First-principles data

When cubic AlIn3P4 in P-43m is calculated with WC, the calculated direct band gap is 1.226 eV. In the lab, AlIn3P4 (alloy, P63mc) shows a band gap of 2.05 eV (nanostructure, 300 K, cathodoluminescence).